Simulation summary

## TiNbCu2 [P-6m2]
DFT (PBE) results
average volume per atom: 15.0 A^3/atom

## Ag [Fm-3m]
DFT (PBEsol) results
average volume per atom: 16.6 A^3/atom
lab value: volume 17.05 Å³/atom (293 K, diffraction)

## Zr$_3$ScRu$_4$ [Im-3m]
DFT (PBEsol) results
average volume per atom: 16.6 A^3/atom

## GaN (gallium mononitride), at 9 gigapascals
Tersoff (force field) results
average volume per atom: 10.9 A^3/atom
lab value: GaN (P63mc) at ambient pressure: volume 11.52 Å³/atom (diffraction)

## rock-salt titanium(IV) carbide
DFT (PBE) results
average volume per atom: 10.2 A^3/atom
lab value: volume 10.13 Å³/atom (diffraction)

## calcite-type aluminium orthoborate
DFT (PBEsol) results
average volume per atom: 7.9 A^3/atom
lab value: volume 7.91 Å³/atom (diffraction)

## δ′-niobium(III) nitride, +2% biaxial strain parallel to (0001)
SevenNet-0 (machine-learned potential) results
average volume per atom: 11.1 A^3/atom
lab value: unstrained NbN (P63/mmc): volume 10.55 Å³/atom (diffraction)

## B1 magnesium selenide
DFT (PBEsol) results
average volume per atom: 20.2 A^3/atom

## omega-phase titanium
MEAM (force field) results
average volume per atom: 17.7 A^3/atom
lab value: Ti (P63/mmc): volume 17.66 Å³/atom (diffraction)

## Cu3Au-type NbIr$_3$
revPBE results
average volume per atom: 15.2 A^3/atom
lab value: volume 14.75 Å³/atom (diffraction)

## IrCuAl$_2$ [P4/mmm]
DFT (PBE) results
average volume per atom: 13.6 A^3/atom

## Ba (elemental barium) [Im-3m]
PET-OMAD-S (machine-learned potential) results
average volume per atom: 58.1 A^3/atom
lab value: volume 62.50 Å³/atom (5 K, diffraction)

## rock-salt strontium monotelluride, +1.2% biaxial strain parallel to (111)
PET-OMat-S (machine-learned potential) results
average volume per atom: 38.5 A^3/atom

## Ti3ZrN4 [P-6m2]
optB88-vdW results
average volume per atom: 10.2 A^3/atom

## BN [F-43m], -3% biaxial strain in the (001) plane
SevenNet-0+D3(BJ) (machine-learned potential) results
average volume per atom: 5.6 A^3/atom
lab value: unstrained BN (F-43m): volume 5.91 Å³/atom (diffraction)

## ordered Cd$_{0.5}$Zn$_{0.5}$Se [P-4m2], -1% axial strain in the [001] direction
Stillinger-Weber (force field) results
average volume per atom: 25.0 A^3/atom